DFT results

compound & space group & method & remark & formation energy per atom [eV/atom] & measured \\
\hline
HfZrN2 & P4/mmm & GGA-PBE & doubtful: it includes the strain energy of another functional's geometry & -1.71 & - \\
orthorhombic YIn$_{2}$AlN$_{4}$ & Pmm2 & PET-OMat-S (machine-learned potential) & - & -0.47 & - \\
tetragonal WSi$_{2}$ & I4/mmm & GGA-PBE & doubtful: it includes the strain energy of another functional's geometry & -0.33 & formation enthalpy -92 kJ/mol (MoSi2-type, C11b, 298 K) \\
cubic LuYOsAu & F$\bar{4}$3m & r²SCAN & - & -0.55 & - \\
tetragonal LiAsSe$_{2}$ & P4/mmm & PBE+D3 & - & -0.52 & - \\
ordered PbS0.25Se0.25Te0.5 & Pm & LDA & - & -0.37 & - \\
orthorhombic ScGe$_{2}$TaO$_{6}$ & Amm2 & r²SCAN & - & -2.47 & - \\
In3P2Sb & P3m1 & GGA-PBEsol & - & -0.11 & - \\
trigonal Al$_{6}$PAs$_{2}$Sb$_{3}$ & P3m1 & PET-OMat-S (machine-learned potential) & - & -0.28 & - \\
Li3YBr6 & Fm-3m & GGA-PBEsol & - & -1.57 & - \\
NbPtS2Se2 & P-6m2 & rev-vdW-DF2 & - & -0.57 & - \\
tetragonal Hf$_{2}$ZrTiS$_{8}$ & I$\bar{4}$2m & RPBE & doubtful: it includes the strain energy of another functional's geometry & -1.15 & - \\
MoReSe4 & P21/m & r2SCAN+rVV10 & doubtful: it includes the strain energy of another functional's geometry & -0.48 & - \\
rhombohedral BaAl$_{2}$ZrO$_{6}$ & R32 & r²SCAN & - & -3.15 & - \\
trigonal TiSSe & P3m1 & LDA & - & -1.40 & - \\
rhombohedral GeSi$_{4}$C$_{5}$ & R3m & WC & doubtful: it includes the strain energy of another functional's geometry & -0.11 & - \\
Ba2CaMoO6 & Fm-3m & revTPSS & - & -2.72 & - \\
Al2NP & R3m & PBEsol+D3(BJ) & doubtful: it includes the strain energy of another functional's geometry & -0.66 & - \\
monoclinic Cd$_{5}$MnSe$_{2}$Te$_{4}$ & Cm & GGA-PBE & - & -0.46 & - \\
NiSi & P63/mmc & GGA-PBE & - & -0.40 & NiSi (Pnma): formation enthalpy -86.3 kJ/mol \\
tetragonal TaGeSi & P4mm & GGA-PBEsol & - & -0.38 & - \\
orthorhombic Ti$_{2}$N$_{2}$O & Cmc2$_{1}$ & LDA & doubtful: it includes the strain energy of another functional's geometry & -2.04 & - \\
cubic BaLaFe$_{2}$O$_{6}$ & Fm$\bar{3}$m & GGA-PBEsol & doubtful: it includes the strain energy of another functional's geometry & -2.26 & - \\
SrCa & R-3m & GGA-PBE & doubtful: it includes the strain energy of another functional's geometry & 0.03 & - \\